At the r²SCAN+rVV10 level, tetragonal Rh-Ag-In compound Rh4AgIn5 in No. 83 shows a V/N of 17 Å^3/atom.
According to PBEsol, NaCeZr2N4 in R-3m has a bulk modulus B of 133 GPa.
According to r²SCAN+rVV10, trigonal cesium niobium antimonide (CsNb2Sb2) in No. 164 has a calculated energy gap of 0.0 eV.
According to r2SCAN, orthorhombic PdSbO4 in No. 65 has a net spin moment of 0.0 μB/atom.
According to HSE06, trigonal strontium copper titanium sulfide (SrCu2TiS4) in No. 152 has a net spin moment of 0.0 μB/atom.
At the r2SCAN level, the (101) face of tetragonal Na3SbS4 in No. 114 shows an ionization potential (IP) of 5.0 eV.
At the r²SCAN+rVV10 level, the (001) face of tetragonal ordered Mg0.2Hg0.4Cd0.4Se in No. 119 (remark: may be polar) shows a surface energy of 1.3 J/m2.
According to r²SCAN+D4, Bi3O2S2I in I4mm has a V/N of 23 Å^3/atom.
According to r²SCAN+U, monoclinic KFeP2O7 in No. 14 has a heat of formation of -2.4 eV atom⁻¹.
According to RPBE, the (001) surface of Mn10RhPd33I2 in Amm2 has an adsorption energy of atomic hydrogen at the GGA-RPBE level of 0.00 eV.
According to r2SCAN, Na7MgScGe4Se12 in P2 has a heat of formation of -1.1 eV atom⁻¹.
At the r2SCAN level, tetragonal WP4O12 in No. 82 shows a V/N of 12 Å^3/atom.
According to r2SCAN, triclinic Sc-Fe compound Sc2Fe in No. 2 has a heat of formation of 0.0 eV atom⁻¹.
At the r2SCAN level, orthorhombic strontium nickel oxide (Sr4Ni3O10) in No. 64 shows a net spin moment of 0.0 μB/atom.
According to r2SCAN, orthorhombic Li-Ir-Pd-Zn compound LiIrPd3Zn3 in No. 67 has a calculated energy gap of 0.0 eV.
At the PBEsol level, tetragonal praseodymium ruthenium germanide (Pr2Ru3Ge5) in No. 128 (remark: 4f moments left out) shows a net spin moment of 0.0 μB/atom.
According to G0W0 with the Bethe-Salpeter equation (from r²SCAN), Cs2KB6O10Br in Cm has a calculated optical gap E_opt from G_0W_0 plus the Bethe-Salpeter equation of 7.27 eV, a lowest G₀W₀-BSE excitation energy at Q = 0 of 7.27 eV and a calculated exciton binding energy included in the optical gap of 0.97 eV.
At the r2SCAN level, monoclinic silver ruthenium oxide (Ag8Ru8O27) in No. 6 shows a V/N of 12 Å^3/atom.
At the PBE0 level, cubic Li5AlH2F6 in No. 212 shows a calculated direct band gap of 7.51 eV, a density of 2.20 g/cm^3 and an energy above the convex hull of competing phases of 48 meV/atom.
At the r²SCAN+rVV10 level, monoclinic C3H10PO3N in No. 4 shows a self-trapped hole (STH) level above E_v of 2.56 eV and a self-trapping energy of the hole polaron of 1.05 eV.
According to r2SCAN, hexagonal SiPCl in No. 173 has a net spin moment of 0.0 μB/atom.
At the an estimate of Ce³⁺'s light (r²SCAN+U ΔSCF and a learned potential's force constants) level, triclinic ordered LiSrGa0.5Al0.5N2 in No. 2 shows a Ce(III) luminescence Stokes shift (est.) of 0.24 eV and a predicted full width at half maximum of each of the two Ce³⁺ emission sub-bands at 300 K of 210 meV.
According to HSEsol, tetragonal strontium lead oxide (Sr4PbO5) in No. 79 has a calculated direct band gap of 4.01 eV, a calculated energy gap including spin-orbit interaction of 3.48 eV, a density of 6.32 g/cm^3 and an energy above the convex hull of competing phases of 19 meV/atom.
Experiment gives MgMoTeO6 (P21212) a volume of 13.12 Å³/atom (296 K, diffraction). According to r²SCAN+rVV10, orthorhombic MgMoTeO6 in No. 18 has a V/N of 13 Å^3/atom.